Calculated properties

[r²SCAN] ZnNi2O4 (Cmcm) (remark: not the ground state; doubtful): density of states within about 0.4 eV of the Fermi level = 0.522 states/eV per atom
[HSEsol] Al3GaB2As6 (Cm): calculated band gap = 0.99 eV
[GLLB-SC] GaB3N2P2 (Pmm2), at 4 GPa: mean electron mass = 0.45 m_e
[PBE] CuCoHf4 (C2/m), +0.75% axial strain in the [010] direction: density of states within about 0.2 eV of the Fermi level = 0.775 states/eV per atom, spin polarisation near the Fermi level = 7.81 %, largest spin moment on one atom = 0.799 μB, energy relative to the unstrained cell = 0.526 meV/atom, uniaxial stress, positive in tension = 1.154 GPa
[PBEsol] CdMnTe2 (Cm), -1.5% uniaxial strain along [010] (remark: doubtful): hole mass (harmonic mean over directions) = 0.334 m_e
[PBE] In2NaSr (Fm-3m): lattice constant a = 7.882 Å, density = 4.615 g/cm³, mean distance to the nearest neighbour = 3.413 Å, shortest distance from In to its first shell of neighbours = 3.413 Å, longest distance from In to its first shell of neighbours = 3.413 Å
[MACE-MPA-0 (machine-learned potential)] C54 titanium disilicide (Fddd): volume = 14.0 Å³/atom; vs measured: volume = 14.14 Å³/atom (diffraction)
[AM05] Zn2RbBO3Br2 (R32): energy of formation = -1.79 eV/atom
[PBEsol] CuSn4 (Ccce), +3% biaxial strain in the (010) plane, other dimensions held (remark: doubtful: the k-mesh, or the interpolation on it, may be too coarse): mean distance to the nearest neighbour = 2.803 Å, shortest distance from Cu to its first shell of neighbours = 2.803 Å, longest distance from Cu to its first shell of neighbours = 2.817 Å
[MS2] Sn2ReNbS8 (Pmm2): calculated band gap = 0.00 eV
[r2SCAN+rVV10] GeBiSbTe4, 2D form, both in-plane lattice constants changed by -1% (remark: doubtful): electron affinity = 4.15 eV
[WC] LiCoSc2 (Fm-3m) (remark: doubtful: differences from other cells or methods may come from unequal k-meshes, smearings or other settings; without LO-TO splitting): top optical phonon = 418 cm-1
[B3PW91] Hg2SeTe (P3m1): calculated band gap = 0.00 eV
[HSE06@PBE] strontium aluminum tantalate (Sr2AlTaO6) (P4/mmm), under 8 GPa: calculated smallest direct gap = 3.476 eV
[r²SCAN] AgLiTa2S6 (Cmmm): energy of formation = -0.81 eV/atom
[PBE] Co3Rh2Sr8 (P4mm): net moment = 0.00 μB/atom